1. AlCoAg2 (space group P4/mmm, #123), at 6 GPa: r2SCAN ⟨vF⟩ 3.388 10⁵ m/s
2. VNb4N5 (space group I4/m, #87): r2SCAN average DOS within approximately ±0.2 eV of the Fermi level 0.446 states/eV per atom, spin polarization P close to the Fermi level 26.79 %, maximum site-projected spin moment 1.745 μ_B
3. germanium selenide, nanosheet, +1.5% biaxial strain in its plane: PBEsol energy difference ΔE with respect to the unstrained lattice 3.192 meV/atom, mean in-plane 2D stress (positive = tensile) 0.951 N/m
4. orthorhombic molybdenum monoboride, at 5 GPa: r2SCAN lattice parameter a 3.133 angstrom, length of lattice vector b 8.464 angstrom, c-axis length 3.070 angstrom, theoretical density 8.711 g/cm^3, ⟨dNN⟩ 2.073 angstrom, shortest center-to-vertex distance in the B coordination polyhedron 1.838 angstrom; vs expt.: MoB (Cmcm): a = 3.142, b = 8.496, c = 3.072 Å (on the paper's own axes); MoB (β, Cmcm) at ambient pressure: density 8.4 g/cm³
5. Zn3Cd3STe5 (space group Cm, #8), -1.5% biaxial strain in the (001) plane: PBEsol lattice parameter a 22.30 angstrom, length of lattice vector b 4.257 angstrom, c-axis length 7.249 angstrom, theoretical density 5.809 g/cm^3, ⟨dNN⟩ 2.574 angstrom, shortest center-to-vertex distance in the S coordination polyhedron 2.423 angstrom
6. ordered In0.75Ga0.25S, nanosheet: PBE+D3 (remark: doubtful) ionization energy 6.36 eV
7. PtAg2F6 (space group P-3m1, #164): r2SCAN volume per atom 12.8 Å3/atom
8. zinc-blende silicon carbide: SCAN directionally averaged hole effective mass (harmonic mean) 0.473 mₑ; vs expt.: hole mass 0.45 m_e (3C)
9. InCuFeCr (space group P4mm, #99), at 4 GPa: PBEsol (remark: not the ground state) (V − V0)/V0 -3.114 %
10. InBN2 (space group P-4m2): r²SCAN+D3(BJ) VRH shear modulus G 115.5 GPa, polycrystalline Young's modulus (Hill) 296.1 GPa, C11 405.5 GPa, C12 79.36 GPa, C13 158.6 GPa
11. Ge9Si (space group R3m), +1.5% shear strain between [1-100] and [0001]: Tersoff (force field) energy difference ΔE with respect to the unstrained lattice 0.789 meV/atom, σ_shear 0.773 GPa
12. FeCuCa2O4 (space group P4/mmm, #123): PBE+rVV10L average DOS within approximately ±0.2 eV of the Fermi level 0.358 states/eV per atom, spin polarization P close to the Fermi level -55.62 %, maximum site-projected spin moment 2.971 μ_B
13. CoAgCu (space group Imm2): PET-OMat-S (machine-learned potential) volume per atom 13.6 Å3/atom
14. Nb2CN (space group R-3m, #166), -1.5% biaxial strain in the (10-10) plane: PBEsol average DOS within approximately ±0.2 eV of the Fermi level 0.318 states/eV per atom, ⟨vF⟩ 7.314 10⁵ m/s, energy difference ΔE with respect to the unstrained lattice 9.501 meV/atom, mean biaxial stress (tension positive) -9.370 GPa
15. ZnPbTe2 (space group I4/mcm, #140): PET-MAD-S 1.6 (machine-learned potential) formation energy from the elements -0.39 eV atom⁻¹
16. ordered Cd0.5Hg0.5Se (space group P3m1, #156), +1.5% uniaxial strain along [1-100], other dimensions held: PBE lowest optical-branch frequency at the BZ center (negative for an imaginary mode) 28.92 cm-1
17. K2NaAsCl6 (space group Fm-3m), at 2 GPa: PBE+rVV10L CBM effective mass 0.51 mₑ
18. GaN5O14 (space group I-4), +1.5% biaxial strain in the (001) plane: rev-vdW-DF2 energy difference ΔE with respect to the unstrained lattice -0.067 meV/atom, mean biaxial stress (tension positive) 0.357 GPa
19. GST (space group Cm, #8), -2% biaxial strain in the (001) plane: PBEsol maximum first-shell bond length around germanium 3.203 angstrom, relative change in the (001) interplanar spacing 0.937 %
20. antiperovskite Ca3NSb, on the lattice of Ca3NBi: MACE-MPA-0 (machine-learned potential) incompressibility 52 GPa
21. NiTi2 (space group Fd-3m, #227), -1.2% uniaxial strain along [001]: PBEsol volume per atom 14.4 Å3/atom; vs expt.: unstrained NiTi2 (Fd-3m): volume 15.11 Å³/atom (diffraction)
22. ordered Ge0.2Si0.8 (space group R3m, #160), +1% uniaxial strain along [0001]: GFN1-xTB (tight binding) directionally averaged hole effective mass (harmonic mean) 0.275 mₑ, energy difference ΔE with respect to the unstrained lattice 0.926 meV/atom, longitudinal stress in uniaxial tension (+) or compression (−) 1.328 GPa
23. InAl3C3 (space group P-6m2), +1% uniaxial strain along [0001]: PET-MAD-S 1.6 (machine-learned potential) volume per atom 13.8 Å3/atom
24. Ni5Fe2Mn (space group C222, #21), +3% biaxial strain in the (001) plane: PBEsol magnetic moment 1.48 μB/atom
25. PtHf3Si4 (space group Pm, #6): PBEsol theoretical density 10.66 g/cm^3, ⟨dNN⟩ 2.577 angstrom, lattice parameter a 5.302 angstrom, length of lattice vector b 3.688 angstrom, c-axis length 6.774 angstrom, conventional unit cell angle β 97.41 degrees
26. SnSi2GeO8 (space group C2, #5), +1.2% uniaxial strain along [010]: PBEsol energy difference ΔE with respect to the unstrained lattice 0.173 meV/atom, longitudinal stress in uniaxial tension (+) or compression (−) 0.339 GPa
27. InAg7O4 (space group R-3m): r2SCAN CBM effective mass 0.31 mₑ
28. nitratine (NaNO3) (space group R-3c), at 6 GPa: PET-OMat-S (machine-learned potential) lowest optical-branch frequency at the BZ center (negative for an imaginary mode) 48.99 cm-1
29. platinum dibismuthide (space group P-3m1, #164), started as C2/m: LDA volume per atom 25.6 Å3/atom; vs expt.: PtBi2 (Pa-3): volume 25.08 Å³/atom (diffraction)
30. Zn3Be2S4Se (space group R3m, #160): PBEsol static εr 8.7
31. MnCo (space group R-3m, #166): PBEsol volume per atom 10.1 Å3/atom
32. CdAu2Pt4Li (space group Pmmm, #47): PBE (remark: doubtful: it includes the strain energy of another functional's geometry) formation energy from the elements -0.12 eV atom⁻¹